{"compound": "Cs2PbMgBr6", "space_group": "Pmm2", "method": "LDA", "lowest optical phonon at the zone centre (negative if imaginary) [cm⁻¹]": -47.34}
{"compound": "GaP", "system": "uniaxial [110] strain of +1%", "method": "PBE+D3", "lowest optical phonon at the zone centre (negative if imaginary) [cm⁻¹]": 346.6}
{"compound": "CaF2", "space_group": "Fm-3m", "system": "+1% biaxial strain in the (111) plane, other dimensions held", "method": "LDA", "lowest optical phonon at the zone centre (negative if imaginary) [cm⁻¹]": 260.2, "mean electronic relative permittivity": 2.356, "expt.": "unstrained CaF2 (fluorite, Fm-3m): electronic permittivity = 2.05 (300 K, FT-IR reflectivity and transmittance with Lorentz fit)"}
{"compound": "Al2Ga2N3P", "space_group": "Cm, No. 8", "method": "MACE-MPA-0 (machine-learned potential)", "lowest optical phonon at the zone centre (negative if imaginary) [cm⁻¹]": 127.1}
{"compound": "Sn2S3Se", "space_group": "Cm", "system": "-0.75% biaxial strain in the (100) plane", "method": "PBE+D3(BJ)", "lowest optical phonon at the zone centre (negative if imaginary) [cm⁻¹]": 64.79}
{"compound": "GaAs", "system": "+2% equibiaxial strain in (110)", "method": "Tersoff (force field)", "lowest optical phonon at the zone centre (negative if imaginary) [cm⁻¹]": 334.2}
{"compound": "Ti2ZrHfN4", "space_group": "Pmmm, No. 47", "method": "SevenNet-l3i5 (machine-learned potential)", "lowest optical phonon at the zone centre (negative if imaginary) [cm⁻¹]": 125.4}
{"compound": "NiBa2Cl4I2", "space_group": "I4/mmm, No. 139", "method": "MACE-MPA-0 (machine-learned potential)", "lowest optical phonon at the zone centre (negative if imaginary) [cm⁻¹]": -27.39}
{"compound": "Ag2Sc", "space_group": "I4/mmm, No. 139", "method": "PET-OMat-S (machine-learned potential)", "lowest optical phonon at the zone centre (negative if imaginary) [cm⁻¹]": 118.5}
{"compound": "AlTiBi2O6", "space_group": "P4/mmm, No. 123", "method": "SevenNet-l3i5 (machine-learned potential)", "lowest optical phonon at the zone centre (negative if imaginary) [cm⁻¹]": -114.2}
{"compound": "AlB3N2P2", "space_group": "R3m", "method": "GFN1-xTB (tight binding)", "lowest optical phonon at the zone centre (negative if imaginary) [cm⁻¹]": 143.6}
{"compound": "hcp Cu", "method": "CHGNet 0.3.0 (machine-learned potential)", "lowest optical phonon at the zone centre (negative if imaginary) [cm⁻¹]": 100.8}